Simulation summary

[r²SCAN] tetragonal Ti3NbN4 (space group #139): cell volume per atom = 10 Å^3/atom
[r²SCAN] NiAs-type vanadium monophosphide: cell volume per atom = 14 Å^3/atom [observed: volume 13.62 Å³/atom (diffraction)]
[r²SCAN] hexagonal NaHg3 (space group #194): cell volume per atom = 24 Å^3/atom
[r²SCAN] Ho2NiB10 (space group Pbam): cell volume per atom = 10 Å^3/atom
[r2SCAN+rVV10] rhombohedral ZrPt3 (space group #166): cell volume per atom = 16 Å^3/atom [observed: ZrPt3 (Pm-3m): volume 15.88 Å³/atom (diffraction)]
[r2SCAN+rVV10] orthorhombic Ba2ThTe4 (space group #55): cell volume per atom = 41 Å^3/atom
[HSEsol] orthorhombic BaY2S4 (space group #62): cell volume per atom = 25 Å^3/atom
[r2SCAN+rVV10] orthorhombic niobium(IV) oxide (space group #60): cell volume per atom = 12 Å^3/atom [observed: NbO2 (I41/a): volume 11.68 Å³/atom (diffraction)]
[r²SCAN] Zr5Zn4 (space group I4/mmm): cell volume per atom = 19 Å^3/atom
[r²SCAN] tetragonal ZrNbN (space group #123): cell volume per atom = 14 Å^3/atom
[r²SCAN] RbBaSb (space group Pnma): cell volume per atom = 44 Å^3/atom
[r2SCAN+rVV10] tetragonal NH4In8(PH4)I10 (space group #81): cell volume per atom = 27 Å^3/atom
[r²SCAN] orthorhombic Cr5C4N (space group #38): cell volume per atom = 8 Å^3/atom
[r²SCAN] rhombohedral Bi3V3O11 (space group #148): cell volume per atom = 12 Å^3/atom
[r²SCAN] Ti4Nb3Ni (space group P4/mmm): cell volume per atom = 16 Å^3/atom
[r2SCAN+rVV10] orthorhombic ordered Rb0.5Na0.5N3 (space group #62): cell volume per atom = 19 Å^3/atom
[r²SCAN] GaAl2F7 (space group Pmc21): cell volume per atom = 12 Å^3/atom
[r²SCAN] trigonal MgHf2Co2CuSb3 (space group #156): cell volume per atom = 19 Å^3/atom
[r²SCAN] Ti4B2C2O (space group P-6m2): cell volume per atom = 10 Å^3/atom
[r2SCAN+U] orthorhombic SrMgMnO3 (space group #44): cell volume per atom = 13 Å^3/atom
[r2SCAN+rVV10] tetragonal GaPSe4 (space group #112): cell volume per atom = 28 Å^3/atom
[r2SCAN+rVV10] tetragonal ReGaGe (space group #107): cell volume per atom = 14 Å^3/atom
[PBEsol] rhombohedral scandium monocarbide (space group #167): cell volume per atom = 13 Å^3/atom
[r2SCAN+rVV10] triclinic NaPTeO5 (space group #2): cell volume per atom = 13 Å^3/atom
[r²SCAN] tetragonal Ge2SiO6 (space group #136): cell volume per atom = 9 Å^3/atom
[r2SCANh] SrSn3S4 (space group R3): cell volume per atom = 28 Å^3/atom
[r²SCAN] CoNiSi4 (space group R-3m): cell volume per atom = 13 Å^3/atom
[r²SCAN] D022 titanium trialuminide (space group #139): cell volume per atom = 16 Å^3/atom
[r2SCAN+rVV10] monoclinic Cs2SnTe3 (space group #12): cell volume per atom = 47 Å^3/atom
[r²SCAN] orthorhombic Bi2GeO5 (space group #36): cell volume per atom = 15 Å^3/atom [observed: volume 14.46 Å³/atom (diffraction)]
[r²SCAN] BiIrS (space group P213): cell volume per atom = 20 Å^3/atom
[r²SCAN] hexagonal ScNbSe2 (space group #194): cell volume per atom = 19 Å^3/atom